DFT results

| Crystal | Space group | System | Functional | Remark | Result | expt. |
|---|---|---|---|---|---|---|
| Sc<sub>3</sub>InN<sub>4</sub> | C2/c, No. 15 | (001) in-plane biaxial strain of +3% | rev-vdW-DF2 | - | mean electron effective mass 0.43 electron masses | - |
| ZrTe<sub>3</sub>Se | Ama2, No. 40 | - | SevenNet-l3i5 (machine-learned potential) | - | formation energy -0.65 eV per atom | - |
| Ba<sub>2</sub>SrI<sub>6</sub> | P-62m, No. 189 | ε_[11-20] = -1.6%, uniaxial | AK13 | - | calculated band gap 4.69 eV | - |
| Ga<sub>2</sub>InNAs<sub>2</sub> | P3m1, No. 156 | - | DFT (PBEsol) | - | volume 20.3 Å³ per atom | - |
| CaMn<sub>2</sub>P<sub>2</sub> | I4/mmm, No. 139 | (001) in-plane biaxial strain of +1% | TM | - | density of states within about 0.2 eV of the Fermi level 0.663 states/eV per atom; spin polarisation near the Fermi level -48.86 %; largest spin moment on one atom 1.158 μB | unstrained CaMn2P2 (P-3m1): ordered moment = 4.2 μB (single crystal, for Mn, 6 K, single-crystal neutron diffraction) |
| Ga5C3N | P63mc | - | DFT (PBEsol) | - | bulk modulus 152 GPa | - |
| Ti<sub>3</sub>Nb<sub>2</sub>VGeSi<sub>2</sub> | Amm2, No. 38 | - | HSE03 | - | calculated band gap 0.00 eV | - |
| Cu<sub>6</sub>InSn | P-6m2, No. 187 | - | DFT (PBEsol) | - | density of states within about 0.2 eV of the Fermi level 0.308 states/eV per atom; shear modulus (Hill average) 42.57 GPa; Young's modulus (Hill average) 114.9 GPa; elastic constant C11 161.9 GPa; elastic constant C12 98.76 GPa; elastic constant C13 104.8 GPa | - |
| Sn<sub>3</sub>Ti<sub>3</sub>CoSeS | P-6, No. 174 | - | MACE-MPA-0 (machine-learned potential) | - | formation energy -0.38 eV per atom | - |
| bismuth | I4/mmm, No. 139 | - | PET-MAD-S 1.6 (machine-learned potential) | - | bulk modulus 56 GPa | Bi (R-3m): bulk modulus = 34.2 GPa (at 4.2 K, from ultrasonic wave velocities, on a single crystal) |
| TaW3Se8 | Pmm2 | +1.6% biaxial strain in the (010) plane, other dimensions held | rev-vdW-DF2 | - | density of states within about 0.4 eV of the Fermi level 0.311 states/eV per atom; energy relative to the unstrained cell 6.972 meV/atom; mean in-plane stress, positive in tension 3.316 GPa | - |
| Nb | Fm-3m | - | DFT (PBEsol) | doubtful: the cell is unstable against strain in DFT | elastic constant C11 -26.04 GPa; elastic constant C12 276.6 GPa; elastic constant C44 -63.60 GPa | - |
| TiV<sub>2</sub>N | P4/nmm, No. 129 | with the lattice vectors of ZrV<sub>2</sub>N | DFT (r2SCAN) | - | bulk modulus 133 GPa | - |
| bismuthinite (bismuth sulfide) | Pnma, No. 62 | (100) in-plane biaxial strain of +1.5% | r2SCAN+D3(BJ) | - | lattice constant a 11.20 Å; lattice constant b 4.041 Å; lattice constant c 11.23 Å; density 6.713 g/cm³; mean distance to the nearest neighbour 2.648 Å; shortest distance from S to its first shell of neighbours 2.593 Å | Bi2S3 (Pnma): a = 11.269, b = 3.972, c = 11.129 Å (diffraction, on the paper's own axes); unstrained Bi2S3 (bismuthinite, Pnma): density = 6.8 g/cm³ (specific gravity of mineral) |
| CaCdSn | P63/mmc | - | SevenNet-0 (machine-learned potential) | - | bulk modulus 34 GPa | - |
| Mg4SnSe2Te3 | R3m | - | PET-OMAD-S (machine-learned potential) | without LO-TO splitting | highest zone-center phonon frequency 282 cm⁻¹ | - |
| Be3CdZn3S7 | R3m | - | PET-OMAD-S (machine-learned potential) | - | elastic constant C44 26.48 GPa; Poisson's ratio (Hill average) 0.310; longitudinal speed of sound in a polycrystal 5.759 km/s; transverse speed of sound in a polycrystal 3.021 km/s; elastic Debye temperature 385.9 K | - |
| Mg<sub>3</sub>NbAu<sub>4</sub> | P4/mmm, No. 123 | - | DFT (r2SCAN) | - | volume 17.4 Å³ per atom | - |
| C26H12S8 | P-1 | - | HSE12 | doubtful | mean electron effective mass 2.98 electron masses | - |
| dry ice (carbon dioxide) | - | under 1.5 GPa pressure | rev-vdW-DF2 | - | mean electron effective mass 0.74 electron masses | - |
| Ta<sub>3</sub>VCo<sub>2</sub> | Fmm2, No. 42 | - | hybrid DFT (HSE06) | - | formation energy 0.02 eV per atom | - |
| SiCl2F3I | Cmce | at 0.5 GPa | HSE06+D3(BJ) | - | volume 21.7 Å³ per atom | - |
| tantalum pentoxide | C2/m, No. 12 | - | DFT (r2SCAN) | doubtful: it relaxed to a cell whose proportions differ from the given one's by over 8% | volume 17.5 Å³ per atom | Ta2O5 (Pmmm): volume = 12.73 Å³/atom (diffraction) |
| Co<sub>2</sub>Pd<sub>2</sub>Mn | I4mm, No. 107 | - | hybrid DFT (HSE06) | - | net magnetic moment 1.69 μB per atom | - |